{"formula": "tetragonal NbBa2O4", "sg": "No. 139", "xc": "r²SCAN", "highest magnetic moment on any atom [μB]": 0.26, "spontaneous magnetization [T]": 0.00, "absolute value of the spin polarization at EF [%]": 0.00, "ferromagnetic stabilization energy relative to the lowest competing magnetic order [meV per magnetic atom]": -10}
{"formula": "rhombohedral silver orthoborate (Ag3BO3)", "sg": "No. 167", "case": "(01-12) slab", "xc": "r2SCAN+rVV10", "IP [eV]": 5.37}
{"formula": "tetragonal CuNiZr4", "sg": "No. 97", "xc": "r²SCAN", "net magnetic moment μ [Bohr magnetons per atom]": 0.00}
{"formula": "monoclinic CdCu2GeSeS3", "sg": "No. 8", "xc": "strained cells' levels (r2SCAN, without spin-orbit coupling)", "conduction-band deformation potential [eV]": 5.8}
{"formula": "HfTi5N5", "sg": "C2/m", "xc": "r2SCAN with the coupling to phonons", "Sommerfeld constant γ from r2SCAN [mJ/(mol K²)]": 20.79}
{"formula": "triclinic V13RaO18", "sg": "No. 1", "case": "gap: own, wavelength: 227, thickness: 500", "xc": "r2SCAN+U with independent particles and r2SCAN+U's gap, at long wavelengths", "long-wavelength refractive index (IPA)": 3.02, "long-wavelength birefringence in the independent-particle approximation": 0.802}
{"formula": "(104) tetragonal Ir3MoHf4 surface", "sg": "No. 139", "xc": "r²SCAN", "specific surface energy [J m-2]": 2.46}
{"formula": "tetragonal RhNiScSi3", "sg": "No. 139", "xc": "r²SCAN", "B0 [GPa]": 160}
{"formula": "monoclinic strontium chromate", "observed": "volume = 14.26 Å³/atom (diffraction)", "xc": "r²SCAN", "atomic volume [Å3/atom]": 14.3}
{"formula": "tetragonal Nb3Se2", "sg": "No. 139", "xc": "GGA-PBEsol", "ρ(300 K) with SOC for 8 nm × 8 nm wire [μΩ·cm]": 29.2}
{"formula": "tetragonal Zn4MgTe5", "sg": "No. 82", "case": "temperature: 300", "xc": "r2SCAN+rVV10", "largest eigenvalue of κ_lat (r2SCAN, phonon BTE, T = 300 K) [W m-1 K-1]": 14.91, "directionally averaged lattice thermal conductivity κl at 300 K for a monoisotopic composition (Peierls–Boltzmann equation, r2SCAN) [W m-1 K-1]": 15.06, "four-phonon scattering fraction for heat-carrying modes at 300 K from the Boltzmann transport equation with r2SCAN [%]": 20.2, "phonon mean-free-path at a normalised accumulated thermal conductivity of 0.5 at 300 K (Peierls–Boltzmann equation, r²SCAN) [nm]": 499.0, "r2SCAN-BTE κl ∥ a at 300 K [W m-1 K-1]": 14.91, "b-axis κl at T = 300 K obtained by solving the BTE with the r²SCAN functional [W m-1 K-1]": 14.91}
{"formula": "Tm3Au3Sb4", "sg": "I-43d", "case": "(321) surface", "xc": "r²SCAN", "remark": "may be polar", "specific surface energy [J m-2]": 1.00}
{"formula": "monoclinic Nb6SiC3", "sg": "No. 11", "xc": "r²SCAN", "intermediate-to-maximum principal plasma frequency ratio": 0.86, "solar absorptance of a flat surface [%]": 43, "visible light transmittance of a film 10 nm thick [%]": 20, "plasmonic figure of merit −ε′/ε″ at 633 nm": 0.00, "reflectance (633 nm) [%]": 54, "difference in %R between polarizations (λ = 633 nm) [points]": 1}
{"formula": "triclinic Fe7O20P4", "sg": "No. 2", "xc": "r2SCAN+U", "B0 [GPa]": 149}
{"formula": "hexagonal In2SrP2", "sg": "No. 194", "xc": "G₀W₀@r2SCAN (with r2SCAN's spin-orbit coupling added)", "theoretical G0W0+SOC direct band gap [eV]": 1.12, "theoretical minimum direct gap minus fundamental gap from G0W0 with spin-orbit coupling [eV]": 0.00}
{"formula": "triclinic PbCdGeAsP", "sg": "No. 1", "xc": "HSE", "net magnetic moment μ [Bohr magnetons per atom]": 0.00}
{"formula": "(001) tetragonal NbGeSb surface", "sg": "No. 129", "xc": "r²SCAN", "workfunction [eV]": 4.96}
{"formula": "trigonal Ti3TeS5", "sg": "No. 156", "xc": "r2SCAN+rVV10", "bandwidth of hyperbolic dispersion [eV]": 0.02, "chroma C*": 15, "CIELAB L*": 71, "a* value": -7, "CIELAB b*": 13.5, "minimum plasma energy over polarizations [eV]": 0.44}
{"formula": "trigonal BaNa2O2", "sg": "No. 164", "xc": "r2SCAN+rVV10", "atomic volume [Å3/atom]": 16.6}
{"formula": "TlSe-type thallium indium disulfide", "xc": "r2SCAN+rVV10", "shear modulus G [GPa]": 16, "Young modulus [GPa]": 43}
{"formula": "orthorhombic Hf3GeN", "sg": "No. 63", "xc": "r2SCAN+rVV10", "formation enthalpy [eV atom⁻¹]": -1.27}
{"formula": "B2 AlIr", "sg": "No. 221", "xc": "r2SCAN, with independent particles", "film extinction coefficient at 365 nm": 1.93, "film refractive index at 365 nm": 2.86}
{"formula": "(001) monoclinic CuBiO2 surface", "sg": "No. 11", "xc": "r2SCAN+rVV10", "IP [eV]": 4.39}
{"formula": "SrW4O12", "sg": "Im-3m", "case": "(211) surface", "xc": "r2SCAN+rVV10", "specific surface energy [J m-2]": 1.23}
{"formula": "rhombohedral SnY2Te", "sg": "No. 166", "xc": "r²SCAN", "atomic volume [Å3/atom]": 30.3}
{"formula": "monoclinic Cd3Te2Se", "sg": "No. 9", "case": "temperature: 600, bands: hse06, carriers: holes, doping: 19", "xc": "r2SCAN's bands fitted to HSE06's (with spin-orbit coupling)", "HSE06 band gap of the underlying bands, including spin–orbit coupling [eV]": 1.23}
{"formula": "monoclinic TaTi2C", "sg": "No. 12", "xc": "r²SCAN", "net magnetic moment μ [Bohr magnetons per atom]": 0.00}
{"formula": "monoclinic Ti3Ca2O8", "sg": "No. 12", "xc": "r2SCANh", "ion-clamped dielectric constant": 4.20, "minimum optical phonon frequency at q = 0 [cm⁻¹]": 91, "ω_max(Γ) with LO–TO splitting [cm⁻¹]": 774}
{"formula": "cubic Os6La4O19", "sg": "No. 197", "xc": "r²SCAN", "theoretical E_gap [eV]": 0.00}
{"formula": "rhombohedral Al17La2", "sg": "No. 166", "xc": "r²SCAN", "formation enthalpy [eV atom⁻¹]": -0.18}
{"formula": "monoclinic Hf2S3", "sg": "No. 12", "xc": "r²SCAN", "net magnetic moment μ [Bohr magnetons per atom]": 0.00}
{"formula": "cubic WTa", "sg": "No. 227", "xc": "isotropic Eliashberg theory in r2SCAN", "Tc obtained from the isotropic Eliashberg equations with the r²SCAN functional [K]": 0.3}